Benchmark for RbNdTe2 (R-3m)

Volume. Experiment gives 38.70 Å³/atom (diffraction). Calculations give 39.85 Å³/atom with DFT (r2SCAN), 40.5 Å³/atom with MACE-MPA-0 (machine-learned potential), 40.17 Å³/atom with DFT (PBE), 37.99 Å³/atom with DFT (PBEsol), 38.85 Å³/atom with r²SCAN+rVV10 and 40.35 Å³/atom with SevenNet-l3i5 (machine-learned potential).

Lattice constant a. Measurements give 4.598 Å (diffraction). Calculations give 4.573 Å with DFT (PBEsol).

Lattice constant c. In the lab it is 25.365 Å (diffraction). Calculations give 25.17 Å with DFT (PBEsol).